First-principles data

CdPdInBa [R3m, no. 160] was studied in HSE06, where its enthalpy of formation equals -0.57 eV/atom.
BaSiSe3 [C2/m, no. 12] was studied in GLLB-SC (remark: doubtful), where its hole conductivity effective mass (directional harmonic mean) equals 1.201 m0.
ZrZnO3 [R-3, no. 148] (using the ZnTiO3 cell parameters) was studied in HSE06, where its theoretical smallest valence-to-conduction band gap at the same k-point equals 5.611 eV.
Ti2MgO4 [Fd-3m, no. 227] was studied in HSE06, where its theoretical band-gap energy equals 0.00 eV.
Within HSE06, MgTaCu2 [Fm-3m] is found to have a DOS within ~0.2 eV of EF of 0.391 states/eV per atom and a mean Fermi velocity ⟨vF⟩ of 6.119 10⁵ m/s.
Zr3CuAl3Sn2 [P-62m] was studied in PBEsol, where its V/N equals 18.6 A^3/atom.
Zn2IrMg [P4/mmm, no. 123] was studied in vdW-DF-cx, where its DOS within ~0.2 eV of EF equals 0.405 states/eV per atom and its mean Fermi velocity ⟨vF⟩ equals 6.763 10⁵ m/s.
Within MACE-MPA-0 (machine-learned potential), Ni2SrGe2 [Fmmm, no. 69] is found to have a largest normal-mode wavenumber at the simulation cell's Brillouin-zone center of 211.8 cm⁻¹.
VAg3Te4 [P-43m, no. 215] was studied in LAK, where its theoretical band-gap energy equals 0.67 eV.
La2O2S [Pnnm, no. 58] was studied in r2SCAN, where its density equals 5.707 g/cm^3, its average nearest-neighbor distance ⟨dNN⟩ equals 2.514 Å, its a-axis lattice constant equals 3.983 Å, its unit cell dimension b equals 12.58 Å, its length of lattice vector c equals 3.972 Å and its average La-site bond length (4 nearest neighbors) equals 2.356 Å. Experiment gives La2O2S (P-3m1) a density of 5.77 g/cm³.
AlGaCdSSe3 [P1, no. 1] (under biaxial strain of -2% in the (001) plane) was studied in HSE12, where its theoretical band-gap energy equals 3.36 eV.
Nb4C3N [Fmm2, no. 42] was studied in RPA@r2SCAN, where its mixing energy relative to NbN and NbC in the P-6m2 structure equals -13.71 meV/atom.
GaAuTi [F-43m, no. 216] was studied in PET-OMAD-S (machine-learned potential), where its bulk elastic modulus equals 127 GPa.
Within PBEsol, Zn2Ru2CaB [P4/mmm, no. 123] (remark: without LO-TO splitting) is found to have a highest Γ-point phonon frequency of 526 cm⁻¹.
Within PET-MAD-S 1.6 (machine-learned potential), GaLa2Ca [P4mm, no. 99] (remark: without LO-TO splitting) is found to have a highest Γ-point phonon frequency of 163 cm⁻¹.
Within HSE06, GaSnNaF6 [P3, no. 143] (remark: doubtful) is found to have a hole conductivity effective mass (directional harmonic mean) of 5.022 m0.
Within r2SCAN+D3(BJ), 3R-MoSe2 (ε_[0001] = -0.8%, uniaxial) (remark: without LO-TO splitting) is found to have a highest Γ-point phonon frequency of 354 cm⁻¹. In experiments on MoSe2 (monolayer, P63/mmc), the highest zone-centre phonon is 355.1 cm⁻¹ (monolayer, 4 K, near-resonant Raman).
Within HSE06, Al3Rh2Nb [P4/mmm, no. 123] (under biaxial strain of +1% in the (001) plane) (remark: without LO-TO splitting) is found to have a highest Γ-point phonon frequency of 413 cm⁻¹.
Within BKS (force field), alpha-quartz SiO2 is found to have a V/N of 12.7 A^3/atom. Experiment gives it a volume of 12.62 Å³/atom (diffraction).
Within r2SCAN, Ni6AgSb [P-6m2] (on the lattice of Ni6InSb) is found to have a lowest zone-centre optic mode frequency (negative when imaginary) of 87.98 cm⁻¹.
KLiCdO2 [C2/m] was studied in PBEsol, where its V/N equals 15.1 A^3/atom.
Mg2CdZn2S5 [I-4m2] (+1.5% biaxial strain in the (001) plane) was studied in PBEsol, where its static dielectric constant ε0 equals 8.3.
Within r2SCAN+D3(BJ), Sc2GeS4 [R-3m, no. 166] is found to have a lowest zone-centre optic mode frequency (negative when imaginary) of -25.72 cm⁻¹.
La4Zn [I4/mmm] was studied in vdW-DF3-opt1, where its DOS within ~0.4 eV of EF equals 1.295 states/eV per atom.
SiSn [P-6m2] (+2% biaxial strain in the (0001) plane, other dimensions held) was studied in TM, where its ΔE vs. the undeformed cell equals 10.44 meV/atom and its ⟨σ∥⟩ (tension positive) equals 2.986 GPa.
Within r2SCAN, RbCs2Cl3 [P-3m1, no. 164] is found to have a lowest zone-centre optic mode frequency (negative when imaginary) of 43.00 cm⁻¹.
Within PBEsol, In2MgCa [Fm-3m, no. 225] is found to have a Hill shear modulus of 20.92 GPa, a VRH-averaged elastic modulus E of 53.78 GPa, an elastic stiffness c11 of 61.60 GPa, an elastic stiffness c12 of 31.81 GPa, an elastic stiffness c44 of 26.27 GPa and a Poisson's ratio from the Hill-averaged bulk and shear moduli of 0.285.
AgCo2Zr2 [Immm, no. 71] (under biaxial strain of +1.5% in the (001) plane) was studied in EAM (force field) (remark: doubtful: it relaxed to a cell whose proportions differ from the given one's by over 8%), where its lowest zone-centre optic mode frequency (negative when imaginary) equals -29.06 cm⁻¹.
YSbV2O8 [P2, no. 3] was studied in HSE06, where its average Y-site bond length (4 nearest neighbors) equals 2.270 Å.
Within r2SCAN, Ni5Ir [Cmmm, no. 65] is found to have a DOS within ~0.2 eV of EF of 1.146 states/eV per atom, a spin polarisation in the vicinity of the Fermi level of -67.87 % and a highest spin magnetic moment among all atomic sites of 0.853 μ_B.
Within PBEsol, Cs4AuCuAs2 [C2/m] (at 4 GPa) (remark: doubtful) is found to have a one-third of the trace of the high-frequency dielectric tensor of 9.148 and a mean long-wavelength refractive index of 3.025.
Within HSE06, SnS2 [Fd-3m, no. 227] (ε_[001] = -2.4%, uniaxial) is found to have a lowest zone-centre optic mode frequency (negative when imaginary) of 62.26 cm⁻¹.